DFT results

At the r²SCAN+D3(BJ)-ATM level, monoclinic C12H8AgN5O3 [No. 5] (at a pressure of 1 GPa) shows an average electron effective mass of 2.20 m₀.
According to HSE06+D3, orthorhombic C2Cl4N3P [No. 63] (under biaxial strain of -0.75% in the (010) plane) has a cell volume per atom of 20.4 Å³/atom.
According to SevenNet-l3i5 (machine-learned potential), Ru2Te [P63/mmc] has a C44 of 53.99 GPa, a Poisson's ratio ν_H in the Hill approximation of 0.429, a longitudinal wave speed c_L in a polycrystal of 4.302 km s⁻¹, a S-wave velocity of the polycrystalline material of 1.518 km s⁻¹ and a Θ_D (elastic) of 194.2 K.
According to DFT-r2SCAN, tetragonal La2PdHgSb2O2 [No. 115] has a DOS within ~0.2 eV of E_F of 0.301 states/eV per atom.
At the rVV10 level, InAlTeO2 [Cm] shows a cell volume per atom of 19.5 Å³/atom.
At the N12 level, monoclinic Ba2CaB2Se6 [No. 12] shows an E_form of -1.07 eV atom⁻¹.
According to PBEsol0, monoclinic Zn4SbP3I4 [No. 8] has a calculated energy gap of 1.19 eV.
At the OFR2 level, tetragonal Cr4Mg [No. 87] shows a cell volume per atom of 12.2 Å³/atom.
At the PET-OMAD-S (machine-learned potential) level, monoclinic V2W2Mo3 [No. 12] shows a B_0 of 248 GPa.
At the DFT-HSE06 level, ferroelectric LiTaO3 [R3c] (+3.38% shear strain between [0001] and [11-20]) shows a calculated energy gap of 5.29 eV. Experiment gives unstrained LiTaO3 (R3c) a band gap of 4.8 eV (powder, UV-vis diffuse reflectance).
According to DFT-HSE06, tetragonal LaCoSn6 [No. 123] has a DOS within ~0.2 eV of E_F of 0.557 states/eV per atom.
According to M06-HF, triclinic C10H6Te2 [No. 2] (under biaxial strain of -2.4% in the (001) plane) has a calculated smallest direct gap of 7.931 eV.
At the DFT-PBEsol level, MnCu4Al5 [P4/mmm] shows a magnetic moment of 0.11 Bohr magnetons per atom.
At the PET-OMat-S (machine-learned potential) level, tetragonal BaSrZrTaO6 [No. 129] (+0.75% shear, axes [001] and [110]) shows an energy relative to the unstrained structure of 0.146 meV/atom and a shearing stress of 0.421 GPa.
According to DFT-PBEsol, 27H-SiC ([11-20] axis strained uniaxially by +1%) has a calculated energy gap of 1.74 eV. As measured, unstrained SiC (phase not stated) has a band gap of 2.3 eV (298 K, one of two polymorphs).
At the r²SCANh level, triclinic C14H8Hg2I4S6 [No. 2] (under biaxial strain of +0.75% in the (001) plane) shows a calculated smallest direct gap of 2.730 eV.
At the DFT-PBEsol level, triclinic Sb4Ta2O11 [No. 2] (under biaxial strain of +1.5% in the (001) plane) (remark: doubtful) shows an average electron effective mass of 1.08 m₀.
According to HSE06+D3(BJ), monoclinic C12H8N4O2 [No. 12] has an E_form of -0.01 eV atom⁻¹.
According to MACE-MPA-0 (machine-learned potential), pyrochlore Lu2Ru2O7 has a cell volume per atom of 11.8 Å³/atom.
According to DFT-PBEsol, orthorhombic MnGa6 [No. 63] has an E_form of -0.07 eV atom⁻¹.
According to PET-OMat-S (machine-learned potential), orthorhombic PbHg2S2Se [No. 36] (remark: without LO-TO splitting) has a highest phonon wavenumber at q = 0 (without LO–TO splitting) of 251 1/cm.
According to evGW0@r²SCAN, trigonal SrGaSiH [No. 156] (under biaxial strain of -2.4% in the (10-10) plane) has a calculated smallest direct gap of 1.697 eV.
At the SevenNet-0 (machine-learned potential) level, Fe7Co [R-3m] shows an E_form of -0.03 eV atom⁻¹.
At the DFT (LDA) level, NiAs-type NbS [No. 194] (NiAs-type before relaxation) shows a DOS within ~0.2 eV of E_F of 0.647 states/eV per atom, an average v_F of 5.278 10⁵ m/s, a VRH shear modulus G of 113.4 GPa, a Hill-averaged Young's modulus of 288.1 GPa, a C11 of 289.1 GPa and a C12 of 149.2 GPa.